Simulation summary

compound  space group  system  theory  remark  top zone-centre optical mode [cm-1]  measured
FeCo2Au4  R-3m  -  EAM (force field)  without LO-TO splitting  213  -
CuAu-I ordered InGaAs2  P-4m2  +1% uniaxial strain along [110]  PET-OMat-S (machine-learned potential)  without LO-TO splitting  228  -
SbVC2  P63mc  -  PET-OMat-S (machine-learned potential)  without LO-TO splitting  617  -
In6P2NAs3  P31m  -  GGA-PBE  without LO-TO splitting  452  -
δ′-NbN  P63/mmc  +2% uniaxial strain along [0001], other dimensions held  PET-OMAD-S (machine-learned potential)  without LO-TO splitting  631  -
fluorite-type nickel disilicide  -  at 4.5 GPa  PET-MAD-S 1.6 (machine-learned potential)  without LO-TO splitting  346  -
ScTlS2  P63/mmc  +2% biaxial strain in the (10-10) plane, other dimensions held  GGA-PBEsol  without LO-TO splitting  351  -
MgCuO2  P-6m2  -  PET-OMat-S (machine-learned potential)  without LO-TO splitting  546  -
WCr3Al2C2  P3m1  -  PET-OMat-S (machine-learned potential)  without LO-TO splitting  648  -
BiInBr6  -  2D slab, +2.4% biaxial strain in its plane  GGA-PBEsol  without LO-TO splitting  197  -
2H delafossite copper indium oxide  -  +3.6% shear strain between [11-20] and [0001]  GGA-PBE  without LO-TO splitting  675  unstrained CuInO2 (3-layer polytype, R-3m): highest zone-centre phonon 678 cm⁻¹ (powder, Raman)
CdZnSeTe  R3m  +1.6% biaxial strain in the (0001) plane, other dimensions held  GGA-PBE  without LO-TO splitting  189  -
In3Al3P2As4  Cm  -  PET-OMat-S (machine-learned potential)  without LO-TO splitting  368  -
CuBr  Pa-3  -  PET-OMAD-S (machine-learned potential)  without LO-TO splitting  193  CuBr (F-43m): highest zone-centre phonon 135 cm⁻¹ (77 K, inelastic neutron scattering)
Ga4P2AsSb  R3m  -  MACE-MPA-0 (machine-learned potential)  without LO-TO splitting  350  -
epsilon-iron  -  +1.5% uniaxial strain along [11-20]  GGA-PBE  doubtful; without LO-TO splitting  324  -
Nb2Si3C5  R3m  -  MACE-MPA-0 (machine-learned potential)  without LO-TO splitting  772  -
NbVMoO8  Cm  -  PET-OMat-S (machine-learned potential)  without LO-TO splitting  920  -
Y3AlN4  R-3m  on the lattice of Y3ScN4  GGA-PBE  without LO-TO splitting  569  -
SnSi7C4Ge4  P3m1  -  SevenNet-0 (machine-learned potential)  without LO-TO splitting  712  -
SnPbO2  P4mm  -  r²SCAN+rVV10  without LO-TO splitting  457  -
Ta2Mo  P-3m1  -  GGA-PBEsol  without LO-TO splitting  203  -
tungsten ditelluride  -  2D slab  MACE-MPA-0 (machine-learned potential)  without LO-TO splitting  234  -
GeSi5  I-4m2  -  GFN1-xTB (tight binding)  without LO-TO splitting  439  -